hexagonal InWTaC in No. 187 by hybrid DFT (HSE06) → calculated bandgap 0.00 eV
cubic lithium zinc nitride in No. 216, -1% uniaxial strain along [111] by HSE06@PBE → calculated bandgap 1.94 eV [measured: unstrained LiZnN (F-43m): band gap 1.98 eV (photoacoustic spectroscopy)]